DFT results

formula	symmetry	system	method	remark	result	experiment
GeSi₂N₄	P2₁/m, monoclinic	(010) face, 5.9 Å slab	HSE06@PBE	-	computed bandgap 2.90 eV	-
tantalum disilicide	P3₂12, trigonal	neutral tantalum vacancy, 27-atom simulation cell	DFT-PBE	-	electronic DOS in a window of about ±0.4 eV centered on the Fermi energy 0.298 states/eV per atom	-
orthorhombic GeS	Pnma	sheet, 3 layers	rev-vdW-DF2	-	ionisation energy 5.09 eV	GeS (orthorhombic layered, Pnma): ionisation energy 5.74 eV (XPS)
orthorhombic platinum silicide	Pnma, orthorhombic	arsenic at the silicon position, substituted fraction x = 1/16	DFT-r2SCAN	-	lattice parameter along the a axis 5.652 Å; cell length b 3.622 Å; unit-cell edge length c 5.959 Å; mean dopant–neighbour distance over the 8 closest atoms 2.695 Å; atomic volume change ΔΩ/Ω0 1.137 %	-
Al4AsSb3	Cm	neutral As vacancy, 32-atom cell	revTPSS	doubtful: the moment doesn't fit the electron count, so bands are partly filled on this k-mesh	net spin magnetic moment per cell 0.831 Bohr magnetons; largest on-site spin moment 0.057 Bohr magnetons	-
HfZrTi₂Si₈	Cm, monoclinic	vanadium at the titanium position, substituted fraction x = 1/4	DFT-r2SCAN	-	lattice parameter along the a axis 7.164 Å; cell length b 7.205 Å; unit-cell edge length c 7.273 Å; mean dopant–neighbour distance over the 10 closest atoms 2.640 Å; atomic volume change ΔΩ/Ω0 -1.135 %	-
ScAlIn2O6	R3	-	DFT-r2SCAN	doubtful: it includes the strain energy of another functional's geometry	mixing energy relative to ScAl₃O₆ and ScIn₃O₆ in the R3 structure 20.72 meV per atom	-
L10 MnGa	P4/mmm, tetragonal	(110) face, 15.1 Å slab	DFT-PBEsol	-	net magnetization 1.27 μB/atom	-
MnSe	Fm-3m	(001) surface, 10.5 Å film	DFT-PBE	not the ground state	electronic DOS in a window of about ±0.2 eV centered on the Fermi energy 0.485 states/eV per atom; spin polarisation in the vicinity of the Fermi level -2.18 %; largest on-site spin moment 4.482 Bohr magnetons	-
BiSbS₃	Cm, monoclinic	-	r2SCAN+D3(BJ)	-	average distance from Sb to its 3 nearest neighbors 2.558 Å; average distance from Bi to its 3 nearest neighbors 2.646 Å	-
MnNbC₂	P6₃/mmc, hexagonal	(101̄0) face, 12.2 Å slab	MACE-MPA-0 (machine-learned potential)	-	surface energy σ 1.12 J/m2	-
Ga8Se5S3	-	neutral S vacancy (site 1 of 3) in a sheet, 32-atom cell	DFT-PBEsol	-	ionisation energy 5.62 eV	-
Sn₃S₄Te₂	P3m1, trigonal	-	DFT-PBE	doubtful: it includes the strain energy of another functional's geometry	enthalpy of formation -0.19 eV/atom	-
MgInAlO4	R3m	(11-20) surface, 8.2 Å film	DFT-PBEsol	-	surface energy σ 1.31 J/m2	-
NbWMoReS₈	Pmm2, orthorhombic	-	DFT (LDA)	doubtful: it includes the strain energy of another functional's geometry	enthalpy of formation -0.98 eV/atom	-
SnSTe	P3m1, trigonal	isolated sheet, thickness of 2 layers	DFT (LDA)	-	electronic DOS in a window of about ±0.2 eV centered on the Fermi energy 0.349 states/eV per atom	-
CoFe	R-3m	-	DFT-PBEsol	-	volume per atom 10.9 Å3/atom	CoFe (Pm-3m): volume 11.66 Å³/atom (diffraction)
ordered SnS₁.₂₅Se₀.₇₅	Pm, monoclinic	-	PBE+D3(BJ)	-	lattice parameter along the a axis 6.456 Å; cell length b 3.735 Å; unit-cell edge length c 11.84 Å	-
InGaAl₂Sb₂As₂	Pm, monoclinic	-	DFT (LDA)	doubtful: the gap is so narrow that the bands may be inverted	electron band mass 0.04 mₑ	-
lithium tantalate	Cmcm, orthorhombic	(100) face, 13.2 Å slab	DFT-PBEsol	-	electron affinity χ 4.06 eV	-
WMo2	P-3m1	(10-10) surface, 15.4 Å film	DFT-PBE	doubtful: it includes the strain energy of another functional's geometry	surface energy σ 3.01 J/m2	-
B₂Al₃P₄As	R3m, rhombohedral	germanium at the phosphorus position (site 2 of 4), substituted fraction x = 1/16	r2SCAN+D3(BJ)	doubtful: the moment doesn't fit the electron count, so bands are partly filled on this k-mesh	computed widest DOS gap near the Fermi level EF 0.489 eV; computed electronic gap between occupied and empty levels 0.000 eV	-
As3P	Cm	-	PBE+D3(BJ)	-	mixing enthalpy (reference states: P and As, both in space group Cmce) 29.90 meV per atom	-
CoAg₃	Pm3̄m, cubic	-	EAM (force field)	not the ground state	incompressibility 126 GPa	-
TiSnS₄	P2/m, monoclinic	-	PBE+D3(BJ)	-	electronic DOS in a window of about ±0.2 eV centered on the Fermi energy 0.159 states/eV per atom	-
Li₇TaO₆	R3, rhombohedral	nickel at the lithium position (site 3 of 3), 14.3% Ni doping	HSEsol	doubtful	computed widest DOS gap near the Fermi level EF 3.313 eV	-
rock-salt titanium monocarbide	-	hafnium at the titanium position, substituted fraction x = 1/16	DFT-r2SCAN	-	electronic DOS in a window of about ±0.4 eV centered on the Fermi energy 0.136 states/eV per atom	-
In₂GaAlSb₄	P4̄2m, tetragonal	-	DFT-PBE	-	enthalpy of formation -0.13 eV/atom	-
4H-tin(IV) sulfide	-	isolated sheet, thickness of 3 layers	HSEsol	-	computed bandgap 2.08 eV	bulk SnS2 (4-layer polytype, P63mc): band gap 2.22 eV (optical absorption)
BaPbTi₂O₆	Imm2, orthorhombic	-	r2SCAN+rVV10	-	volume per atom 12.6 Å3/atom	-
CrNiTe₂	Imm2, orthorhombic	(010) face, 17.1 Å slab	DFT-PBE	-	electronic DOS in a window of about ±0.2 eV centered on the Fermi energy 0.696 states/eV per atom; spin polarisation in the vicinity of the Fermi level 16.86 %; largest on-site spin moment 3.569 Bohr magnetons	-
AuAg₂	Cm, monoclinic	neutral silver vacancy (site 2 of 8), 36-atom simulation cell	DFT-PBEsol	doubtful	electronic DOS in a window of about ±0.4 eV centered on the Fermi energy 0.254 states/eV per atom	-